Within GFN1-xTB (tight binding), Ga3AlAsP2Sb (space group Pmm2) is found to have a volume of 23.7 Å³/atom. Within optB88-vdW, WSeTe (space group P63mc) (-1.5% biaxial strain in the (0001) plane) is found to have a volume of 23.1 Å³/atom. PbFCl-type BiOBr ([100] axis strained uniaxially by +0.75%) was studied in optB88-vdW, where its volume equals 22.0 Å³/atom. Measurements on unstrained BiOBr (P4/nmm) find a volume of 20.64 Å³/atom (diffraction). In2Ga2SSe3 (space group P3m1) (+2% biaxial strain in the (0001) plane) was studied in PBE+D3(BJ), where its volume equals 26.6 Å³/atom. Within PBE+D3, rock-salt KF is found to have a volume of 19.6 Å³/atom. Experiment gives KF (Fm-3m) a volume of 19.11 Å³/atom (diffraction). CsCl-type AlCo ([111] axis strained uniaxially by +1%) was studied in EAM (force field), where its volume equals 11.0 Å³/atom. Within PET-MAD-S 1.6 (machine-learned potential), Li2Ca4ZnCd (space group R-3m) (-1.5% biaxial strain in the (0001) plane) is found to have a volume of 27.1 Å³/atom. Within LDA, ZnBaOS (space group No. 63) ([100] axis strained uniaxially by -2%) is found to have a volume of 18.3 Å³/atom. In experiments on unstrained ZnBaOS (Cmcm), the volume is 19.47 Å³/atom (240 K, diffraction). Hf2ZrCN2 (space group P-3m1) (+3% uniaxial strain along [0001]) was studied in PET-OMat-S (machine-learned potential), where its volume equals 12.3 Å³/atom. Within PBE, ZrHfCN (space group R3m) is found to have a volume of 12.4 Å³/atom. Within MACE-MPA-0 (machine-learned potential), Ti2ZrPb3O9 (space group No. 65) (under 1.5 GPa) is found to have a volume of 13.3 Å³/atom. Ti2Ag (space group I4/mmm) (+2% biaxial strain in the (001) plane) was studied in rev-vdW-DF2, where its volume equals 17.2 Å³/atom. Within PBEsol, BAlAsSb (space group No. 6) is found to have a volume of 20.5 Å³/atom. Sn2Ni2CuAu3 (space group No. 38) was studied in PET-OMat-S (machine-learned potential), where its volume equals 17.2 Å³/atom. TiSnC2 (space group No. 166) (biaxially strained by -3.6% in the (0001) plane) was studied in PBEsol, where its volume equals 11.0 Å³/atom. TiGeC2 (space group P63mc) was studied in PET-OMat-S (machine-learned potential), where its volume equals 12.9 Å³/atom. Within MACE-MPA-0 (machine-learned potential), CdPb3Te4 (space group No. 139) is found to have a volume of 33.8 Å³/atom. Within PET-MAD-S 1.6 (machine-learned potential), SnMgN2 (space group No. 160) (under 3 GPa) is found to have a volume of 13.8 Å³/atom. Within MACE-MPA-0 (machine-learned potential), MoW2N3 (space group No. 71) is found to have a volume of 10.6 Å³/atom. NbTaAg2O6 (space group No. 146) was studied in PET-OMAD-S+D3(BJ) (machine-learned potential), where its volume equals 11.7 Å³/atom. Within PBEsol, rock-salt HfN (under 8 GPa) is found to have a volume of 11.1 Å³/atom. Measurements on HfN (Fm-3m) at ambient pressure find a volume of 11.53 Å³/atom (diffraction). W2N (space group No. 162) was studied in optB88-vdW, where its volume equals 12.6 Å³/atom. Li2O (space group No. 224) was studied in LDA, where its volume equals 11.3 Å³/atom. Experimentally, Li2O (Fm-3m) has a volume of 8.18 Å³/atom (diffraction). BN (space group No. 187) was studied in rVV10, where its volume equals 6.1 Å³/atom. Experiment gives BN (F-43m) a volume of 5.91 Å³/atom (diffraction).